{"compound": "TiO2", "space_group": "P42/mnm", "system": "on the lattice of SnO2", "method": "HSEsol", "calculated Eg^dir [eV]": 2.874, "lab value": "unstrained TiO2 (anatase, I41/amd): smallest direct gap 3.5 eV"}
{"compound": "hexagonal TaCrAlC", "space_group": "P6_3mc, hexagonal", "method": "MACE-MPA-0 (machine-learned potential)", "lowest Γ-point phonon frequency excluding acoustic modes (imaginary reported as negative) [cm^-1]": 67.71}
{"compound": "monoclinic PtNi3GeSi3", "space_group": "Pm, monoclinic", "system": "-1.5% uniaxial strain along [001]", "method": "PBE", "average volume per atom [A^3/atom]": 13.4}
{"compound": "RbYF4", "space_group": "R-3m", "method": "PET-MAD-S 1.6+D3(BJ) (machine-learned potential)", "G_VRH [GPa]": 27.99, "VRH Young's modulus [GPa]": 72.41, "elastic tensor component C11 [GPa]": 103.2, "elastic tensor component C12 [GPa]": 54.04, "elastic tensor component C13 [GPa]": 32.02, "elastic tensor component C33 [GPa]": 89.19}
{"compound": "FeNiB2", "space_group": "Pmn21", "system": "+2% biaxial strain in the (001) plane, other dimensions held", "method": "LDA", "remark": "doubtful", "density of states within about 0.2 eV of the Fermi energy [states/eV per atom]": 0.292}
{"compound": "half-Heusler ZrPtSn", "method": "PBE", "average volume per atom [A^3/atom]": 21.9}
{"compound": "orthorhombic GeSi2", "space_group": "Imm2, orthorhombic", "method": "PBEsol", "lattice parameter a [Å]": 3.892, "unit-cell parameter b [Å]": 11.67, "lattice parameter c [Å]": 5.503, "ρ [g/cm³]": 3.421, "⟨dNN⟩ [Å]": 2.367}
{"compound": "BIBO (bismuth triborate)", "method": "r2SCAN", "lowest Γ-point phonon frequency excluding acoustic modes (imaginary reported as negative) [cm^-1]": 133.7, "direction-averaged optical dielectric constant": 3.310, "polarization-averaged long-wavelength refractive index": 1.819, "lab value": "electronic permittivity 2.9 (monoclinic, single crystal, along b, 300 K, polarized IR reflectivity), refractive index 1.7854 (single crystal, middle principal value)"}
{"compound": "BeCd3S2Se2", "space_group": "P3m1", "system": "+0.5% biaxial strain in the (11-20) plane", "method": "GLLB-SC", "mh* (harmonic average over directions) [m_e]": 0.482}
{"compound": "tetragonal Hf2ZrTi2N5", "space_group": "I4/mmm, tetragonal", "system": "+1.5% biaxial strain in the (001) plane", "method": "SCAN", "density of states within about 0.2 eV of the Fermi energy [states/eV per atom]": 0.406}
{"compound": "γ-silicon nitride", "space_group": "Fd-3m, cubic", "system": "at 8 GPa", "method": "GFN1-xTB (tight binding)", "average volume per atom [A^3/atom]": 8.7, "lab value": "Si3N4 (P63/m) at ambient pressure: volume 10.39 Å³/atom (150 K, diffraction)"}
{"compound": "trigonal YScInN3", "space_group": "P3m1, trigonal", "system": "-3% uniaxial strain along [0001]", "method": "PBEsol", "mean strain normal to the load axis [%]": 0.691}
{"compound": "monoclinic Ba8NBi4F", "space_group": "C2/m, monoclinic", "method": "LDA", "minimum distance from Bi to its nearest neighbors [Å]": 3.389, "longest center-to-vertex distance in the Bi coordination polyhedron [Å]": 3.846}
{"compound": "MgHgZnTe3", "space_group": "P3m1", "method": "PBEsol", "density of states within about 0.2 eV of the Fermi energy [states/eV per atom]": 0.491}
{"compound": "trigonal Ga4TeSe2S", "space_group": "P3m1, trigonal", "system": "-3.6% biaxial strain in the (0001) plane", "method": "r2SCAN+D4", "average volume per atom [A^3/atom]": 24.0}
{"compound": "rock salt strontium telluride", "method": "PBE+D3", "static dielectric constant κ": 11.6}
{"compound": "monoclinic TaPtS4", "space_group": "P2/m, monoclinic", "method": "PET-OMat-S (machine-learned potential)", "remark": "doubtful: it includes the strain energy of another functional's geometry", "formation energy per atom [eV per atom]": -0.57}
{"compound": "monoclinic PbTe2O5", "space_group": "P2_1/c, monoclinic", "method": "HSE06", "calculated Eg^dir [eV]": 3.778}
{"compound": "tetragonal Ca4Ga2Mn2O11", "space_group": "P4/mmm, tetragonal", "method": "PET-OMat-S (machine-learned potential)", "remark": "not the ground state", "bulk modulus B0 [GPa]": 136}
{"compound": "HgMg3S2Te2", "space_group": "P3m1", "method": "PET-OMat-S (machine-learned potential)", "G_VRH [GPa]": 12.92, "VRH Young's modulus [GPa]": 34.98, "elastic tensor component C11 [GPa]": 57.68, "elastic tensor component C12 [GPa]": 32.72, "elastic tensor component C13 [GPa]": 27.63, "elastic tensor component C33 [GPa]": 67.72}
{"compound": "tetragonal CdZnS2", "space_group": "P-4m2, tetragonal", "system": "+0.5% biaxial strain in the (110) plane", "method": "GLLB-SC", "calculated E_gap [eV]": 2.58}
{"compound": "monoclinic Ni3Cu5", "space_group": "Cm, monoclinic", "system": "+2.25% biaxial strain in the (001) plane", "method": "EAM (force field)", "average volume per atom [A^3/atom]": 11.9}
{"compound": "Sr4MoFe3O12", "space_group": "P4/mmm", "system": "+3% uniaxial strain along [100]", "method": "PBEsol", "lattice parameter c [Å]": 7.590, "ρ [g/cm³]": 5.763, "⟨dNN⟩ [Å]": 2.059, "minimum distance from Mo to its nearest neighbors [Å]": 1.909, "longest center-to-vertex distance in the Mo coordination polyhedron [Å]": 1.913, "mean strain normal to the load axis [%]": -0.749}
{"compound": "rhombohedral PdHfO3", "space_group": "R-3, rhombohedral", "method": "PET-OMat-S (machine-learned potential)", "G_VRH [GPa]": 46.65, "VRH Young's modulus [GPa]": 126.3, "elastic tensor component C11 [GPa]": 237.3, "elastic tensor component C12 [GPa]": 152.4, "elastic tensor component C13 [GPa]": 98.94, "elastic tensor component C33 [GPa]": 167.7}